Calculated properties

crystal; symmetry; system; method; remark; calculated band gap [eV]; measured
orthorhombic Ni6RhMn; Fmmm; -; r2SCAN meta-GGA; -; 0.00; -
orthorhombic In2Se (indium(I) selenide); Fmm2; under 3 GPa; r2SCAN meta-GGA; doubtful: it relaxed to a cell whose proportions differ from the given one's by over 8%; 0.00; -
monoclinic AgAuCl4 (silver tetrachloroaurate); C2/m; under uniaxial strain of +1.5% in the [001] direction; r2SCAN+D3(BJ); -; 0.64; -
orthorhombic PbHg2Te3; Cmc21; -; HSE06 hybrid DFT; -; 1.59; -
orthorhombic GaAlCoLa; Cmc21; -; AM05+U+SOC; -; 0.00; -
full-Heusler Co2MnSi; -; (111) plane strained biaxially by +1%; DFT-LDA; -; 0.00; unstrained Co2MnSi (full-Heusler, Fm-3m): band gap 0 eV (metallic, no gap)
rhombohedral Al4InN2P3; R3m; (0001) plane strained biaxially by -1%; HSE06 hybrid DFT; -; 0.56; -
rhombohedral Co3Pu; R-3m; -; rVV10; doubtful; 0.00; -
tetragonal Cu4CdS5; I-4; -; r2SCAN meta-GGA; -; 0.00; -
trigonal CuAg8Sb3; P3m1; -; r2SCAN+SOC; -; 0.00; -
trigonal AlGaCu2O4; P-3m1; -; PBE0; -; 3.21; CuAl0.5Ga0.5O2 (alloy, R-3m): band gap 2.84 eV (optical absorption)
monoclinic Zn4Cd3SSe6; Cm; -; BEEF-vdW; -; 0.92; -